| Formula | Space group | Theory | Remark | Calculated band-gap energy [eV] | expt. |
|---|---|---|---|---|---|
| Br2 Pd1 Se2 | C2/m, No. 12 | HSE06 | - | 0.37 | - |
| ordered Rb0.25K0.5Na0.25Cl | Cmcm, No. 63 | HSE06 | - | 6.10 | - |
| B4 Cr1 Er1 | Pbam, No. 55 | HSE06 | 4f levels left out | 0.00 | - |
| Cr11 Ni1 S16 | P-1, No. 2 | HSE06 | - | 0.29 | - |
| Cs2 F6 Li1 Ni1 | C2/m, No. 12 | HSE06 | - | 3.02 | - |
| MgHfZr2 | R3m | r2SCAN | - | 0.00 | - |
| ordered Sr1.5Ca0.5N | C2/m, No. 12 | HSE06 | - | 0.00 | - |
| Cd2 Cl6 Ge1 | P-31m, No. 162 | HSE06 | - | 4.00 | - |
| In3 S8 Sc3 Ti1 | R-3m, No. 166 | HSE06 | - | 0.32 | - |
| Cl2 Ge1 I2 K2 | I4/mmm, No. 139 | HSE06 | - | 1.98 | - |
| Tl2NbSCl5 | I4mm | r²SCAN+rVV10 | - | 1.85 | - |
| Li1 O8 Pr1 S2 | P2_1/c, No. 14 | HSE06 | 4f levels left out | 7.19 | - |
| F6 K1 Tl1 Zn1 | P-31c, No. 163 | r2SCAN | - | 3.48 | - |
| Ca1 Mn1 O4 Sr1 | I4mm, No. 107 | r²SCAN+U | - | 1.30 | - |
| Ca3In2Al | Cmmm | r2SCAN | - | 0.00 | - |
| Ce2MnO2Te2 | C2/m | HSE06 | - | 2.00 | - |
| Co2Te3O7(SeO3) | Pnma | HSE06 | - | 3.79 | - |
| stoiberite (Cu5V2O10) | - | r²SCAN+U | - | 1.45 | Cu5V2O10 (P21/c): band gap = 2.03 eV (film, spectroscopic ellipsometry) |
| Ba2 Ir1 S1 | P2_1/m, No. 11 | HSE06 | - | 0.00 | - |
| F13 Mo2 Na5 | C2/m, No. 12 | r²SCAN+U | - | 3.65 | - |
| Co1 Cu2 Se4 Sn1 | I-4, No. 82 | r2SCAN | - | 0.39 | - |
| O4 Te1 Zn1 | P2/c, No. 13 | HSE06 | - | 2.71 | - |
| As3 Sb1 | Pmmn, No. 59 | HSE06 | - | 0.00 | - |
| In1 K3 La2 S6 | C2/m, No. 12 | HSE06 | - | 2.94 | - |
| F5 Mo1 | Pbcm, No. 57 | r²SCAN+U+rVV10 | - | 1.89 | - |
| La2 Pd1 Pt3 Sn4 | P-4m2, No. 115 | r2SCAN | - | 0.00 | - |
| ordered Ba1.5Ca0.5TiO4 | P-3m1, No. 164 | HSE06 | - | 5.93 | - |
| Br4 Ce1 Tl1 | C2/c, No. 15 | HSE06 | - | 4.23 | - |
| Ce1 Dy1 N2 | R-3m, No. 166 | HSE06 | 4f levels left out | 0.00 | - |
| InAtBr2 | C2/m | HSE06 | - | 2.32 | - |
| Ca1 H6 Li1 Rh1 | F-43m, No. 216 | HSE06 | - | 4.07 | - |
| Br1 Cl2 Yb1 | C2/m, No. 12 | HSE06 | - | 2.94 | - |